{"compound": "NaScP2O7", "space_group": "C2", "method": "PBEsol", "remark": "doubtful", "me* [m_0]": 2.85}
{"compound": "Al2CuAgSe4", "space_group": "I-42m", "method": "LDA", "me* [m_0]": 0.09}
{"compound": "Ga6Au3Sr2", "space_group": "P31m", "method": "v2-sregTM", "density of states N(E) averaged over approximately EF ± 0.4 eV [states/eV per atom]": 0.413}
{"compound": "NbZr2Hf2N5", "space_group": "I4mm", "system": "C substituting for N (next to 4 Hf and 2 Zr), on 1 of 25 sublattice sites", "method": "HSE12s", "density of states N(E) averaged over approximately EF ± 0.4 eV [states/eV per atom]": 0.250}
{"compound": "GaRh3", "space_group": "Pm-3m", "system": "(111) face, 6.6 Å thick", "method": "r²SCAN", "surface energy γ [J m-2]": 1.61}
{"compound": "In5CoEr", "space_group": "P4/mmm", "method": "r²SCAN", "remark": "doubtful", "density of states N(E) averaged over approximately EF ± 0.4 eV [states/eV per atom]": 0.655}
{"compound": "SnCuSb", "space_group": "F-43m", "system": "Ni substituting for Cu, on 1 of 8 sublattice sites", "method": "HSE06", "calculated occupied-unoccupied gap [eV]": 0.000}
{"compound": "CoFe6", "space_group": "I4/mmm", "method": "PBEsol+SOC", "magnetization M [Bohr magnetons per atom]": 2.22}
{"compound": "lanthanum copper oxide (La2CuO4)", "space_group": "Cmce", "system": "Sc substituting for La, on 1 of 8 sublattice sites", "method": "r²SCAN+SOC", "density of states N(E) averaged over approximately EF ± 0.4 eV [states/eV per atom]": 0.152}
{"compound": "Ru6Nb2B", "space_group": "Fm-3m", "system": "(111) face, 13.6 Å thick", "method": "PET-OMat-S (machine-learned potential)", "surface energy γ [J m-2]": 2.31}
{"compound": "V4O2H7F", "space_group": "P1", "method": "r²SCAN", "bulk modulus K [GPa]": 66}
{"compound": "TiZnSiO5", "space_group": "Cc", "system": "In substituting for Zn, on 1 of 4 sublattice sites", "method": "r²SCAN+D3(BJ)-ATM", "net spin magnetisation per cell [μB]": 1, "largest local magnetic moment (spin contribution) [μB]": 0.506}
{"compound": "elemental gallium-III", "experiment": "Ga (Cmce): band gap = 0 eV (a metal, no gap)", "method": "OFR2", "calculated band gap [eV]": 0.00}
{"compound": "PtPd3Sb", "space_group": "C2/m", "system": "Ag substituting for Pd (next to 6 Pd, 1 Pt and 5 Sb), 1 in 18", "method": "PBEsol", "substitution energy [eV]": 0.45}
{"compound": "wolframite-type ScNbO4", "space_group": "P2/c", "system": "Mo substituting for Nb, 1 in 4", "method": "r²SCAN", "a-axis lattice constant [angstrom]": 4.818, "b-axis lattice constant [angstrom]": 5.669, "c-axis length [angstrom]": 5.097, "average bond length at the dopant site (6 nearest neighbors) [angstrom]": 1.985, "atomic volume change ΔΩ/Ω0 [%]": -0.339}
{"compound": "AlGa6InN8", "space_group": "P3m1", "system": "neutral vacant N site (site 3 of 8), 48 atoms per supercell", "method": "HISS", "remark": "doubtful: the moment doesn't fit the electron count, so bands are partly filled on this k-mesh", "calculated largest spacing between adjacent energy levels near the Fermi level [eV]": 2.329, "calculated occupied-unoccupied gap [eV]": 0.000, "net spin magnetisation per cell [μB]": 0.556, "largest local magnetic moment (spin contribution) [μB]": 0.038}
{"compound": "copper(II) metavanadate (CuV2O6)", "space_group": "P-1", "system": "(110) face, 12.8 Å thick", "method": "PBEsol", "ionization energy [eV]": 7.70}
{"compound": "Ga2In2PSb3", "space_group": "R-3m", "system": "(11-20) face, 7.9 Å thick", "method": "r²SCAN", "nearest-neighbor distance averaged over all atoms [angstrom]": 2.665, "film thickness t from the outermost nuclear positions [angstrom]": 8.452, "minimum interatomic distance [angstrom]": 2.622}
{"compound": "CsLiCl2", "space_group": "P4/nmm", "system": "(001) surface, 9.4 Å film", "method": "PBEsol", "CBM depth below vacuum [eV]": 1.00}
{"compound": "Zn2Cd2Se3Te", "space_group": "Pm", "system": "neutral Te-on-Cd antisite (site 3 of 4), 32 atoms per supercell", "method": "r²SCAN", "remark": "doubtful: the moment doesn't fit the electron count, so bands are partly filled on this k-mesh", "net spin magnetisation per cell [μB]": 1.778, "largest local magnetic moment (spin contribution) [μB]": 0.608}
{"compound": "LiSrBi", "space_group": "Pnma", "system": "(100) surface, 8.1 Å film", "method": "PBEsol", "CBM depth below vacuum [eV]": 3.34}
{"compound": "SnNbTe2SSe", "space_group": "Pm", "method": "HSE06+D3(BJ)", "calculated band gap [eV]": 0.00}
{"compound": "Au2Pd5Te", "space_group": "I4/mmm", "method": "PBEsol", "remark": "without LO-TO splitting", "ω_max(Γ) [1/cm]": 193}
{"compound": "Cu3NiSr2Si2", "space_group": "P3m1", "method": "HSE06", "density of states N(E) averaged over approximately EF ± 0.4 eV [states/eV per atom]": 0.315}
{"compound": "C40 tungsten silicide", "system": "Mo substituting for Si, on 1 of 18 sublattice sites", "method": "r²SCAN+D3(BJ)-ATM", "substitution energy [eV]": 2.61}
{"compound": "TiTa3W2N6", "space_group": "P3m1", "system": "neutral W vacancy (site 1 of 2), 48-atom cell", "method": "r²SCAN", "mean radial shift ⟨Δr⟩ of the defect's first neighbours (negative if inward) [angstrom]": 0.043, "largest atomic shift in the host crystal [angstrom]": 0.123}
{"compound": "B2 RhMn", "system": "Ru substituting for Rh, on 1 of 16 sublattice sites", "method": "PBEsol", "a-axis lattice constant [angstrom]": 2.985, "average bond length at the dopant site (8 nearest neighbors) [angstrom]": 2.579, "atomic volume change ΔΩ/Ω0 [%]": -0.257}
{"compound": "Hf4TiC5", "space_group": "I4/m", "system": "(100) surface, 7.2 Å film", "method": "MACE-MPA-0 (machine-learned potential)", "surface energy γ [J m-2]": 2.59}
{"compound": "CdPb2Te3", "space_group": "Immm", "method": "PBEsol", "mean atomic volume [Å³ per atom]": 31.2}
{"compound": "Al4Se3S3", "space_group": "Cm", "method": "r²SCAN+D3(BJ)", "bulk modulus K [GPa]": 41}
{"compound": "Fe3Ti2Sb2", "space_group": "R3m", "system": "(11-20) face, 6.3 Å thick", "method": "MACE-MPA-0 (machine-learned potential)", "surface energy γ [J m-2]": 1.45}
{"compound": "DyCuOSe", "space_group": "P4/nmm", "method": "PBEsol", "remark": "not the ground state", "mean atomic volume [Å³ per atom]": 15.8}